Calculated properties

Ba2CaMgPb2 (P21/c), 2 + 2 superlattice by PET-OMAD-S (machine-learned potential) => V/N 35.1 Å³/atom
LaAg$_2$In$_2$ (I4/mmm) by PET-OMat-S (machine-learned potential) => highest Γ-point phonon frequency of the simulation cell 171.2 1/cm
Y$_2$Co$_3$Ru$_3$Ni$_4$ (P6/mmm), (2+2) SL by r²SCAN => near-Fermi-level density of states (DOS, window half-width ≈ 0.4 eV) 0.930 states/eV per atom, DOS spin polarization near E$_F$ -36.93 %, largest single-site spin moment (m$_{max}$) 1.829 μ_B
MnP-type NiSi by SOGGA => near-Fermi-level density of states (DOS, window half-width ≈ 0.4 eV) 0.262 states/eV per atom
Ni$_3$Pd$_3$Sn$_2$ (Pmm2), (1+1) SL by MACE-MPA-0 (machine-learned potential) => elastic Debye temperature θ$_D$ 285.2 K
LuScSe4 (P4/nmm), 2 + 2 superlattice by r²SCAN => near-Fermi-level density of states (DOS, window half-width ≈ 0.4 eV) 0.150 states/eV per atom
Ba4Pt2CuAu (R3m), 1 + 1 superlattice by PBEsol => enthalpy of formation -0.49 eV per atom
L21 MnCo$_2$Ge by MGGAC => near-Fermi-level density of states (DOS, window half-width ≈ 0.4 eV) 0.367 states/eV per atom, DOS spin polarization near E$_F$ 55.07 %, largest single-site spin moment (m$_{max}$) 3.319 μ_B [experimental value: ordered moment 3.25 μB (for Mn, XMCD)]
ordered MgSi$_{0.5}$Ge$_{0.5}$O$_3$ (C2/m), (1+1) SL by PBEsol => CBM effective mass 0.35 m_0
TaVSi$_4$ (P4/mmm), (1+1) SL by rMS-RPBEl => near-Fermi-level density of states (DOS, window half-width ≈ 0.4 eV) 0.344 states/eV per atom
Ti3Ag (Pm-3n) by r²SCAN => V/N 16.8 Å³/atom [experimental value: Ti3Ag (P4/mmm): volume 17.31 Å³/atom (diffraction)]
epsilon-Ag$_3$Sn by HSE06 => near-Fermi-level density of states (DOS, window half-width ≈ 0.4 eV) 0.235 states/eV per atom